We ran GGA-PBE on NiRhAl2 (space group P4/mmm) and found that its D(E) averaged from about 0.2 eV below to about 0.2 eV above E_F is 0.419 states/eV per atom and its ⟨v_F⟩ is 4.780 10⁵ m/s.
We ran DFT-LDA on TiTaNbC3 (space group I4mm) (with the lattice vectors of VTaNbC3) and found that its D(E) averaged from about 0.2 eV below to about 0.2 eV above E_F is 0.311 states/eV per atom.
We ran r2SCAN meta-GGA on MoSn3S8 (space group R-3m) (under biaxial strain of -1.2% in the (0001) plane) and found that its lattice strain Δd/d_0 of the (0001) planes is 0.443 %.
When Nb3W2Si3 (space group P63/mcm) is calculated with GGA-PBE, the D(E) averaged from about 0.4 eV below to about 0.4 eV above E_F is 0.712 states/eV per atom.
When AgNO2 (space group Imm2) (+2.4% uniaxial strain along [100]) is calculated with DFT-LDA, the m_h* (harmonic average over directions) is 1.349 m_0, the ΔE vs. the undeformed cell is 0.478 meV per atom and the stress along the uniaxial loading direction (positive for tension) is 0.478 GPa.
When L12 FeNi3 (space group Pm-3m) is calculated with GGA-PBE, the D(E) averaged from about 0.2 eV below to about 0.2 eV above E_F is 0.729 states/eV per atom, the ⟨v_F⟩ is 3.305 10⁵ m/s, the spin polarization around the Fermi energy is -59.31 % and the largest on-site spin moment is 2.867 μB. Experimentally, FeNi3 (Pm-3m) has an ordered moment of 2.75 μB (for Fe, neutron diffraction).
When MnFeCoNi (space group P4mm) (with the lattice vectors of MnFePdNi) is calculated with GGA-PBEsol, the average nearest-neighbor distance is 2.536 Å and the mean bond length between the Co site and its 12 nearest neighbours is 2.588 Å.
We ran DFT-LDA on TiSiC2 (space group P3m1) (remark: doubtful: it includes the strain energy of another functional's geometry) and found that its formation enthalpy is -0.14 eV per atom.
We ran GGA-PBE on Nb8VRu4Sn (space group I4/mcm) and found that its net magnetic moment μ is 0.00 μB per atom.
We ran GGA-PBE on TaWCSi (space group C2/m) (+2.4% (001) biaxial strain, out-of-plane dimension fixed) and found that its D(E) averaged from about 0.2 eV below to about 0.2 eV above E_F is 0.418 states/eV per atom.
When Ga2NCl (space group Pmn21) is calculated with rev-vdW-DF2, the formation enthalpy is -0.44 eV per atom.
We ran r2SCAN meta-GGA on WPt3Si4 (space group Pm) and found that its D(E) averaged from about 0.2 eV below to about 0.2 eV above E_F is 0.399 states/eV per atom.
We ran PBE+D3(BJ) on HfPt3S8 (space group C2/m) (with the lattice vectors of HfPt3Se8) and found that its average nearest-neighbor distance is 2.446 Å and its mean bond length between the S site and its 3 nearest neighbours is 2.476 Å.
We ran DFT-LDA on 2H-tungsten diselenide (space group P63/mmc) and found that its m_h* (harmonic average over directions) is 0.911 m_0. In experiments on WSe2 (1H monolayer, P63/mmc), the hole mass is 0.4 m_e (monolayer, doped, scanning SET compressibility).
When Sm2Mn15Ni2 (space group R-3m) is calculated with GGA-PBE, the volume is 13.3 A^3/atom.
When HoAgS2 (space group I41/amd) is calculated with GGA-PBEsol, the crystallographic density D_x is 6.832 g/cc, the average nearest-neighbor distance is 2.677 Å, the cell parameter a is 5.347 Å, the c is 11.46 Å and the mean bond length between the S site and its 6 nearest neighbours is 2.739 Å.
When In4AlP5 (space group R3m) (+2.4% (10-10) biaxial strain, out-of-plane dimension fixed) is calculated with GGA-PBE, the average nearest-neighbor distance is 2.542 Å, the d_min(P–first shell) is 2.414 Å and the first-shell P bond distance (max.) is 2.643 Å.
When CoTi (space group Pm-3m) (at 6 GPa) is calculated with EAM (force field) (remark: without LO-TO splitting), the highest optical phonon frequency at Γ is 291 cm-1.
We ran GGA-PBEsol on InAlN2 (space group P3m1) (uniaxial strain ∥ [0001]: +1.5%, transverse dimensions constant) (remark: without LO-TO splitting) and found that its highest optical phonon frequency at Γ is 686 cm-1.
When Nb6AlSiC4 (space group P-6m2) (applied [11-20]–[1-100] shear of +4.5%) is calculated with r2SCAN meta-GGA, the D(E) averaged from about 0.4 eV below to about 0.4 eV above E_F is 0.357 states/eV per atom, the ΔE vs. the undeformed cell is 9.900 meV per atom and the shear stress τ is 5.318 GPa.
We ran GGA-PBEsol on Lu6ZnInC2 (space group P4/mmm) (+2.25% shear strain between [001] and [110]) and found that its average nearest-neighbor distance is 2.540 Å, its d_min(In–first shell) is 3.321 Å and its first-shell In bond distance (max.) is 3.364 Å.
When RuNiAl2 (space group Fm-3m) is calculated with GGA-PBEsol, the volume is 12.5 A^3/atom.
We ran GGA-PBEsol on YSc6N7 (space group R-3m) (under biaxial strain of -1.5% in the (0001) plane) and found that its lattice strain Δd/d_0 of the (0001) planes is 0.704 %.
We ran HSE06@PBE on Cd5S4Se (space group Imm2) (+2.4% uniaxial strain parallel to [001]) and found that its computed E_gap is 1.73 eV.